Formula  Space group  Case  Method  Remark  Result  expt.
Cu₂SiO₄  I4̄2d, #122  -  hybrid DFT (HSE06)  -  net magnetic moment 0.29 μB per atom  -
CuPtLa₂  Amm2, #38  -3.6% biaxial strain in the (100) plane, other dimensions held  LAK  -  theoretical band gap 0.00 eV  -
AlGaN₂  P2/m, #10  -  PET-MAD-S 1.6 (machine-learned potential)  -  volume 8.8 Å³ per atom  -
CuCaO₂  P4/mmm, #123  +3% biaxial strain in the (100) plane, other dimensions held  hybrid DFT (HSE06)  without LO-TO splitting  highest zone-center phonon frequency 585 cm⁻¹  CuCaO2 (infinite-layer, P4/mmm): highest zone-centre phonon 573 cm⁻¹ (film, 300 K, infrared reflectivity)